Computed values

second intermediate in the aqueous cleavage of the Ge-O bond of GeH(GeH3)2-OH (a cluster model of germanium) by F⁻, 3 further explicit waters, etchant at 1 mol/L, associative path; at this point: adduct by ωB97M-V/SMD//B3LYP-D4 => Ge(central)–O(leaving) Wiberg index 0.23, intrinsic atomic orbital (IAO) charge on the Ge center 0.60 e, IAO charge on the leaving O -0.79 e, Ge–F Wiberg index for the newly created bond 0.45
*CHCHCCH₂O + *O → *CHCHCCHO + *OH on Ru(101̄5) by harmonic transition-state theory on r²SCAN+rVV10//rev-vdW-DF2 (remark: the same calculation in rev-vdW-DF2 missed its lab check on barriers) => log10 of the forward rate coefficient in s⁻¹ per surface site at 200 °C, for unit coverages of the reactants -3.9, log10 of the forward rate coefficient in s⁻¹ per surface site at 300 °C, for unit coverages of the reactants -0.8, log10 of the forward rate coefficient in s⁻¹ per surface site at 400 °C, for unit coverages of the reactants 1.3, log10 of the backward rate constant in site⁻¹ s⁻¹ at 300 °C and unit coverages -2.3
Li₂RhAl (space group F4̄3m) by RPBE => cell length a 6.0567 angstrom; vs experiment: a = 6.011 Å (diffraction)
amorphous mixed oxide of indium, gallium and zinc in the atomic proportions 3:1:2, O atom (bonded to 2 In, 1 Ga and 1 Zn; to 1 In, 1 Ga and 2 Zn without the defect; 2.26 Å from the defect) at an O vacancy holding two H (charge 0; as two H on metals; the missing O was bonded to 1 In, 1 Ga and 2 Zn; nearest metals Zn at 1.9 Å, Ga at 1.9 Å, Zn at 2.2 Å, In at 2.8 Å and Ga at 3.4 Å) by LAK on r²SCAN geometries (remark: such values missed their lab check; a learned potential made the glass) => ¹⁷O NMR quadrupolar coupling parameter C_Q 3.76 MHz
Nb(110) bearing 0.8 terrace Br per nm², etch step *NbBr + *Br → NbBr2(g) (the Nb is an adatom, and takes Br from the terrace), simulation cell with a 1.23 nm² cross-section parallel to the surface by rev-vdW-DF2//r²SCAN+rVV10 (remark: not checked against measurements) => reverse activation barrier relative to the adsorbed products 0.30 eV
hydrogenated amorphous silicon carbonitride (SiCN:H) with 21% H (modelled as Si46N32C26H28), one Ne atom, at one cell's lowest site, centred 2.21 Å from the nearest atom of the undisturbed glass, closest contact Ne to H 2.22 Å by r²SCAN on r²SCAN+rVV10 geometries (remark: not checked against measurements; the glass is a bond-switching model) => E_sol (vs. free gas, < 0 if bound) -0.01 eV
amorphous Ta₂O₅ surface with an OH density of 4.7 nm⁻², reaction O-H* + Mo(C6H6)2 → O-Mo(C6H6)(C6H6·H)*, cell footprint 1.27 nm² by r²SCAN+rVV10 (remark: this method missed its lab check on barriers; a lower path may exist; a structure isn't fully relaxed; one patch of a glass that a learned potential made; the slab has a lower form) => ETS relative to the separated reactants -0.07 eV
gas-phase reaction NbF4(NH2) → NbF4 + NH2 by CCSD(T)//PBE0-D3(BJ) (remark: not checked against measurements) => bond dissociation enthalpy at 298 K 346.0 kJ/mol
scandium-doped wurtzite AlN (50% of cation sites), (0001) film with εxx = εyy = -1% in the film plane, one Al₂₄Sc₂₄N₄₈ SQS supercell, all dipoles reversed together via the layered hexagonal structure by r²SCAN+rVV10 (remark: this method missed its lab check; real films switch at far lower fields) => ideal coercive field from the steepest point of the switching energy profile, forward 14.0 MV/cm, theoretical intrinsic coercivity from the steepest slope of the polarization-reversal path, backward 13.6 MV/cm
amorphous InGaZnO₄ quenched at 3 K/ps, O atom (bonded to 3 Ga; 2.21 Å from the defect) at an O vacancy holding one H (charge -1; as H on metal; the missing O was bonded to 1 In, 1 Ga and 2 Zn; nearest metals Ga at 1.2 Å, Ga at 1.7 Å, Ga at 2.8 Å, Zn at 3.0 Å and In at 3.3 Å) by LAK on r²SCAN geometries (remark: such values missed their lab check; a learned potential made the glass; it may ionize in a larger cell; metals trap two of the electrons, and in HSE06 such forms are almost never as stable as charge +1) => ¹⁷O NMR quadrupolar coupling parameter C_Q 5.40 MHz
filled skutterudite LaFe₄P₁₂, r²SCAN geometry by LAK + Boltzmann transport with a constant mean free path (remark: not checked against measurements) => three-axis average of the transverse orbital MR at a field-mean free path product of 100 T nm 0.63 %, three-axis average of the transverse orbital MR at a field-mean free path product of 1000 T nm 22 %, longitudinal orbital MR (three-axis average, field × mean free path = 100 T nm) 0.44 %, longitudinal orbital MR (three-axis average, field × mean free path = 1000 T nm) 12 %
CH₄ adsorbed on amorphous Al₂O₃ with 7.2 F per nm², molecular adsorption, coverage 0.90 nm⁻² by r²SCAN+rVV10 (remark: one small patch, and a learned potential made the glass; the surface is metastable, as it has a lower form) => sum of the net atomic Bader charges over the adsorbate 0.02 e, vacuum level shift upon adsorption -0.32 eV
the gas-phase reaction TaF5 + H2O → TaF4(OH) + HF by PBE0-D3(BJ) (remark: not checked against measurements) => heat of reaction at 298 K (ΔH, negative if exothermic) 23.6 kJ/mol, ΔS(298 K, 1 bar) for the reaction 7 J/(mol K)
an adlayer of NO on Ru/Si-terminated CsCl-type RuSi(110), 0.97 nm² cell by RPBE//rev-vdW-DF2 (remark: not checked against measurements) => mean adsorption energy per adsorbate at 12.3 per nm² (negative values mean binding) -0.64 eV
(0001) surface of β-Si₃N₄ bearing 6.0 NH₂ and 6.0 NH per square nanometer, band of the antisymmetric N-H stretch of weakly hydrogen-bonded NH2 bonded to Hf and Si (one mode per cell) at the reacting site before the step N-HfCl3* + NH3 → N-HfCl2(NH2)* + HCl (earlier: HfCl4 binds at N-H and loses Cl as HCl), cell covering 1.5 square nanometres by rev-vdW-DF2 (remark: such values missed their lab check in r2SCAN+rVV10) => harmonic normal-mode frequency 3447 cm^-1
the gas-phase dissociative ionization e⁻ + OsH3 → OsH2⁺ + H + 2 e⁻ by ωB97M-V//ωB97X-D3(BJ) (remark: not checked against measurements) => thermodynamic energy threshold E_thr at 0 K 11.30 eV
Si-terminated Mo₃Si(110) with one Mo atom 4.1 Å below the surface replaced by F by BEEF-vdW on rescaled rev-vdW-DF2 geometries (remark: the same calculation in rev-vdW-DF2 missed its lab check on pure metals) => F-for-Mo substitutional energy with μ(F) = E(HF, gas) − ½E(H₂, gas) and μ(Mo) = E(solid Mo) per atom 3.46 eV
clean AlN(101̄0) surface, etch step *NH2 + *NH → *N + NH3(g) (NH3 forming from NH2 and a neighbouring NH; once the site has reacted with 3 HF), simulation cell with a 0.93 nm² cross-section parallel to the surface by transition-state theory on rev-vdW-DF2//r²SCAN+rVV10 (remark: not checked against measurements; the initial surface may have a lower form; the products lie above the transition state) => log10 of the rate constant for crossing the barrier (in s⁻¹) at 25 °C -33.8, log10 of the rate constant for crossing the barrier (in s⁻¹) at 250 °C -13.5, log10 of the rate constant for crossing the barrier (in s⁻¹) at 600 °C -2.6
V_O–2H complex near the interface of a-Al₂O₃ on a-In₃GaZn₂O₈, in the amorphous In₃GaZn₂O₈, 2.6 Å away from interface 1 by HSE06 (remark: one site in one model; the passivant doesn't stay bonded at the defect; includes a wider rearrangement of the stack; not checked against measurements) => E_bind(2 H) referenced to free atoms, positive for binding, at EF = EC of a-In₃GaZn₂O₈ 5.54 eV
SiH₂CH₃(ads) → CH₃(ads) + SiH₂(ads) on HfSi(210) (Si termination, cell axes b < c < a) by harmonic transition-state theory on optB88-vdW//rev-vdW-DF2 (remark: the same calculation in rev-vdW-DF2 missed its lab check on barriers; the barrier may be far too high, as the path may not begin at the reactant's lowest pose) => log10(k1/s⁻¹), forward step, T = 200 °C 0.4, log10(k1/s⁻¹), forward step, T = 300 °C 2.6, log10(k1/s⁻¹), forward step, T = 400 °C 4.1, log10 of the backward rate constant in site⁻¹ s⁻¹ at 300 °C and unit coverages 8.5
α-cristobalite SiO₂(101) surface with 4.9 single silanol groups per nm², ordered monolayer of the aminosilane C12H29NSi (O-H* + R-SiMe2(NMe2) → O-SiMe2R* + HNMe2, R = octyl), 2.45 × 10¹⁴ molecules/cm², 2 per cell by rev-vdW-DF2 (remark: this kind of calculation missed its lab check; such tilts were far too large) => average chain tilt angle with respect to the surface normal 61.5 °
the gas-phase ion-pair formation e⁻ + SeO2Cl → SeOCl⁺ + O⁻ + e⁻ by B2GP-PLYP-D3(BJ)//ωB97X-D3(BJ) (remark: not checked against measurements) => thermodynamic energy threshold E_thr at 0 K 10.41 eV
gas-phase dissociative ionization e⁻ + ZrCl4(PMe3) → ZrCl4 + PMe3⁺ + 2 e⁻ by r²SCAN-D4//ωB97X-D3(BJ) (remark: not checked against measurements) => thermodynamic energy threshold E_thr at 0 K 8.52 eV
amorphous mixed oxide of indium, gallium and zinc in the atomic proportions 4:2:3, In atom (neighbours O at 2.11, 2.14, 2.30, 2.35, 2.39 and 2.56 Å; nearest metal Ga at 3.03 Å; 2.07 Å from the defect) at an O vacancy (charge +1; the missing O was bonded to 2 In and 1 Ga; nearest metals Ga at 1.7 Å, In at 2.0 Å, In at 2.1 Å, In at 3.1 Å and Ga at 3.2 Å) by r2SCAN (remark: not checked against measurements; a learned potential made the glass; this method's Ga and In couplings were 30 to 70% too small in two measured radicals; the isotropic part lacks core polarization; this form is never the stable one in HSE06) => ¹¹⁵In hyperfine tensor average (Axx + Ayy + Azz)/3 1010 MHz, ¹¹⁵In A-tensor principal value (smallest by absolute value) 968 MHz, ¹¹⁵In hyperfine coupling tensor principal component (intermediate in magnitude) 970 MHz, principal ¹¹⁵In hyperfine coupling constant of greatest magnitude 1093 MHz